Calculated properties

formula & space group & system & method & remark & result & measured \\
\hline
orthorhombic RhCoNi4Al6 & Pmm2, no. 25 & neutral cobalt antisite on the aluminum site (next to 6 Al, 2 Co, 4 Ni and 2 Rh), vs. pure elements, 24 atoms/cell & r2SCAN meta-GGA & - & defect formation enthalpy ΔH_f 1.64 eV & - \\
tetragonal NbPd7 & I4/mmm, no. 139 & - & PET-MAD-S 1.6 (machine-learned potential) & - & volume 15.2 Å³/atom & - \\
rhombohedral HCoO2 & R-3m, no. 166 & - & r2SCAN meta-GGA & - & volume 7.6 Å³/atom & HCoO2 (P63/mmc): volume = 7.77 Å³/atom (diffraction) \\
Sn2Si5 & C2/m & neutral Sn vacancy (next to 3 Si and 1 Sn), 42-atom cell, Sn-rich & r2SCAN meta-GGA & doubtful & defect formation enthalpy ΔH_f 3.13 eV & - \\